Computed values

CsRb2Cl3 (P-3m1) was studied in HSE06@PBE, where its calculated band gap E_g equals 6.49 eV. Within GW (G₀W₀@PBE), antifluorite dilithium selenide is found to have a calculated band gap E_g of 4.40 eV. Measurements on unstrained SiC (3C, F-43m) find a band gap of 2.4 eV (300 K). Within HSE06@PBE, 3C-carborundum (F-43m, #216) (biaxially strained by +4.5% in the (110) plane) is found to have a calculated band gap E_g of 1.94 eV. Experiment gives CsAu (Pm-3m) at ambient pressure an optical gap of 2.6 eV (optical absorption). Within LDA+SOC, cubic caesium auride (Pm-3m, #221) (under an applied pressure of 4.5 GPa) (remark: doubtful: the gap is so narrow that the bands may be crossed or inverted) is found to have a calculated band gap E_g of 0.03 eV. Al2AsSb (P-4m2) (-2% biaxial strain in the (001) plane) was studied in HSE03, where its calculated band gap E_g equals 1.24 eV. Measurements on TlCl (cubic, Pm-3m) find a band gap of 3.2 eV. B1 thallium monochloride was studied in PBE0, where its calculated band gap E_g equals 3.57 eV. Measurements on CaSe (NaCl structure, Fm-3m) at ambient pressure find a band gap of 3.85 eV (2 K, indirect, X-Gamma). rock-salt CaSe (Fm-3m) (at 2 GPa) was studied in GW (G₀W₀@PBE), where its calculated band gap E_g equals 3.46 eV. Measurements on unstrained CuGaO2 (R-3m) find a band gap of 2.55 eV (powder, optical absorption). Within HSEsol, alpha-copper(I) gallium oxide (+3.6% [0001] uniaxial strain) is found to have a calculated band gap E_g of 2.17 eV. Within r²SCAN, trigonal HfWC2 (hafnium tungsten carbide) (P-3m1, #164) is found to have a calculated band gap E_g of 0.00 eV. rhombohedral HfZrN2 (hafnium zirconium nitride) (R3m, #160) was studied in HSE06, where its calculated band gap E_g equals 0.00 eV. Within LDA, cubic Bi-In compound BiIn2 (Fm-3m, #225) is found to have a calculated band gap E_g of 0.00 eV. Within HSE06@PBE, magnesite (magnesium carbonate) is found to have a calculated band gap E_g of 7.17 eV. In experiments on SrCl2 (Fm-3m), the band gap is 7.5 eV (Cl K and L2). cubic strontium dichloride was studied in PBEsol, where its calculated band gap E_g equals 5.23 eV. Within PBE, InB3P4 (P-43m) is found to have a calculated band gap E_g of 0.00 eV. Experimentally, C (Fd-3m) has a band gap of 5.5 eV (diamond, bulk). Within PBEsol, cubic diamond (carbon) is found to have a calculated band gap E_g of 4.03 eV. Within AM05, HfNbC (R3m) is found to have a calculated band gap E_g of 0.00 eV. Within r²SCAN, gamma-VH2 (Fm-3m) (-1% biaxial strain in the (001) plane) is found to have a calculated band gap E_g of 0.00 eV. rhombohedral ScInN2 (scandium indium nitride) (R3m, #160) (+2.25% [11-20] uniaxial strain) was studied in HSEsol, where its calculated band gap E_g equals 2.15 eV. Experimentally, unstrained ZnO (zinc blende, F-43m) has a band gap of 3.27 eV. Within r²SCAN, zinc-blende ZnO (-1.2% [110] uniaxial strain) is found to have a calculated band gap E_g of 1.10 eV. calcite-type gallium orthoborate was studied in PBE0@PBE, where its calculated band gap E_g equals 6.82 eV. In experiments on NbP (I41md), the band gap is 0 eV (a metal, no gap). Within WC, tetragonal niobium monophosphide (I41md, #109) is found to have a calculated band gap E_g of 0.00 eV. Within LDA, ScAlN2 (P-4m2) is found to have a calculated band gap E_g of 1.98 eV. tetragonal Li2Zn2AsP (P-4m2, #115) was studied in HSE06, where its calculated band gap E_g equals 1.53 eV. Experiment gives HGaO2 (Pnma) a band gap of 4.9 eV (nanostructure, UV-vis absorption). Within PBE, orthorhombic HGaO2 (Pnnm, #58) (in the HAlO2 lattice) is found to have a calculated band gap E_g of 4.71 eV.